MgZnO2 (P-6m2, no. 187), at 1.5 GPa by GW (G0W0 from PBE) => theoretical band gap 3.04 eV [expt.: Mg0.5Zn0.5O (alloy): band gap 4.5 eV (film, metastable solid solution)]
GeSiO4 (Cmmm, no. 65), at 9 GPa by DFT-HSE06 => theoretical band gap 5.71 eV
SrPd (R-3m, no. 166) by HISS+SOC => theoretical band gap 0.00 eV
MoRh (P2/m, no. 10), on the lattice of NbRh by DFT-HSE06 => theoretical band gap 0.00 eV [expt.: unstrained MoRh (phase not stated): band gap 0 eV (a metal, no gap)]
LuMoO4Cl (P-1), +2% biaxial strain in the (001) plane by DSH+SOC => theoretical band gap 5.27 eV
Ra3Sr3Te2O4 (P-1, no. 2) by DFT-r2SCAN => theoretical band gap 2.17 eV
Mo6IrPt (P4/mmm, no. 123) by SCAN => theoretical band gap 0.00 eV
strontium disilicide (P-3m1, no. 164) by HISS => theoretical band gap 0.00 eV [expt.: SrSi2 (P4132): band gap 0.04 eV (infrared optical conductivity)]
TlSiS3 (P-31m, no. 162), +1% biaxial strain in the (0001) plane by r²SCAN+D4 => theoretical band gap 0.46 eV
CuAu-I ordered InGaAs2 by DFT-HSE06 => theoretical band gap 0.67 eV [expt.: Ga0.5In0.5As (alloy, F-43m): band gap 0.75 eV]
CaZn2In (P4/mmm, no. 123) by DFT-HSE06 => theoretical band gap 0.00 eV
Ba2Nb2O7 (C2/m), at 8 GPa by DFT-HSE06 => theoretical band gap 5.07 eV